| Compound | Symmetry | System | Theory | Remark | Result | experiment |
|---|---|---|---|---|---|---|
| TiTa7 | P4/mmm | +2% uniaxial strain along [001], other dimensions held | r2SCAN | - | average nearest-neighbour interatomic distance 2.873 Å; shortest Ti–X distance (X in the first shell) 2.887 Å; maximum distance from Ti to its first-shell neighbors 2.887 Å | - |
| orthorhombic TiTaIrCo<sub>5</sub> | Pmm2 | - | PBEsol | - | D(E) averaged from about 0.2 eV below to about 0.2 eV above E<sub>F</sub> 1.007 states/eV per atom; Voigt–Reuss–Hill shear modulus 144.5 GPa; polycrystalline Young's modulus (Hill) 367.8 GPa; Poisson's ratio (Hill) 0.272; aggregate compressional wave velocity V<sub>P</sub> 6.066 km/s; transverse sound velocity v<sub>t</sub> of the polycrystalline aggregate 3.393 km/s | - |
| cubic CoPTe | P2<sub>1</sub>3 | - | HSE06 | - | calculated electronic band gap 1.16 eV | - |
| Ir2GeSi | P4/nmm | - | LDA | - | formation energy from the elements -0.28 eV per atom | - |
| 9R perovskite BaSiO<sub>3</sub> | - | -1.5% isotropic strain within the (0001) plane | TM | - | m<sub>h</sub>* (harmonic average over directions) 2.009 mₑ | - |
| MoAgCl6 | R-3 | +2% uniaxial strain along [1-100] | PET-OMat-S (machine-learned potential) | - | volume per atom 25.6 A^3/atom | - |
| tetragonal Mn<sub>2</sub>Pd<sub>12</sub>BiSb | I4/mmm | treated as non-magnetic | PBEsol | - | volume per atom 15.0 A^3/atom | - |
| LiZrPdIn | P4/nmm | on the lattice of LiZrNiIn | r2SCAN | - | average nearest-neighbour interatomic distance 2.699 Å; average nearest-neighbor distance at the 14-coordinate Pd site 2.999 Å | - |
| monoclinic LuSe<sub>2</sub> | C2/m | - | HSE06 | - | calculated electronic band gap 1.65 eV | - |
| rhombohedral CaAu<sub>4</sub>P<sub>2</sub> | R-3m | - | MS2 | - | D(E) averaged from about 0.2 eV below to about 0.2 eV above E<sub>F</sub> 0.179 states/eV per atom | - |
| tetragonal Ca<sub>2</sub>Au<sub>4</sub>AgSn<sub>3</sub> | P-4m2 | using the Sr<sub>2</sub>Au<sub>4</sub>AgSn<sub>3</sub> cell parameters | PBEsol+SOC | - | D(E) averaged from about 0.2 eV below to about 0.2 eV above E<sub>F</sub> 0.365 states/eV per atom | - |
| orthorhombic In<sub>2</sub>W<sub>3</sub>O<sub>12</sub> | - | - | CHGNet 0.3.0 (machine-learned potential) | - | volume per atom 19.8 A^3/atom | volume 18.38 Å³/atom (diffraction) |
| cubic CuAg<sub>3</sub> | Pm-3m | - | LDA | - | formation energy from the elements 0.07 eV per atom | - |
| V2OH2F2 | C2/c | - | HSE06 | - | largest local magnetic moment (spin contribution) 1.569 μ_B | - |
| trigonal V<sub>2</sub>Ru | P-3m1 | - | HSE06 | doubtful: it includes the strain energy of another functional's geometry | formation energy from the elements -0.36 eV per atom | - |
| HfTiFe3P2 | R3m | - | PBEsol | doubtful | effective mass of electrons 2.22 mₑ | - |